Computed values

formula  space group  system  functional  remark  result  lab value
rhombohedral ScBiO₃  R3c  on the lattice of BiFeO3  hybrid DFT (HSE06)  -  computed smallest direct gap 4.117 eV  -
orthorhombic SnHfO₄  Cmmm  at 2.5 GPa  DFT-PBEsol  -  computed smallest direct gap 2.382 eV  -
monoclinic Zn₃CdSe₂Te₂  Pm  -  HSE06@PBE  -  computed smallest direct gap 1.416 eV  -
orthorhombic Pb₄S₃Se  Cmmm  +3% biaxial strain in the (001) plane  hybrid DFT (HSE06)  -  computed smallest direct gap 1.005 eV  -
tetragonal Al₂AsSb  P4̄m2  +2% biaxial strain in the (001) plane  hybrid DFT (HSE06)  -  computed smallest direct gap 1.282 eV  -
orthorhombic Sn₃GeO₈  Immm  -  DFT (r2SCAN)  -  computed smallest direct gap 1.717 eV  -
cubic perovskite HfPbO₃  -  started as Pmmm  HSEsol  -  computed smallest direct gap 3.417 eV; energy relative to the Pm-3m structure 0.00 meV/atom  HfPbO3 (perovskite, Pbam): band gap 3.4 eV (optical measurement)
Al3AsSb2  P3m1  -3% biaxial strain in the (11-20) plane  LDA (VWN)  doubtful: the gap is so narrow that the bands may be crossed or inverted  computed smallest direct gap 0.141 eV  -
NiRuCl₆  -  2D sheet, -0.5% biaxial strain in its plane  DFT (LDA)  -  computed smallest direct gap 0.442 eV  -
cubic BaSe  Fm3̄m  on the lattice of BaS  HSEsol  -  computed smallest direct gap 2.719 eV  unstrained BaSe (NaCl type, Fm-3m): smallest direct gap 3.66 eV (single crystal, 2 K, direct gap at X point)
monoclinic ZrGeSiO₆  P2  -  HSE06@PBE  -  computed smallest direct gap 6.464 eV  -
Mg2SnGeO6  R3  -  DFT (LDA)  -  computed smallest direct gap 2.998 eV  -
wurtzite MgTe  P6₃mc  started as wurtzite  DFT-PBEsol  -  computed smallest direct gap 2.392 eV  band gap 3.49 eV (β, wurtzite, direct)
SiO2  Fd-3m  -  AM05  -  computed smallest direct gap 5.660 eV  SiO2 (P42/mnm): optical gap 8.75 eV (single crystal, 290 K, optical absorption threshold)
trigonal Zn₂SeTe  P3m1  -  PBE0  -  computed smallest direct gap 1.835 eV  ZnSe0.5Te0.5 (alloy, F-43m): band gap 2.12 eV
fluorite ThO₂  -  +3.6% shear strain between [001] and [110]  HSEsol  -  computed smallest direct gap 6.139 eV  unstrained ThO2 (fluorite (cubic), Fm-3m): band gap 5.4 eV (single crystal, spectroscopic ellipsometry)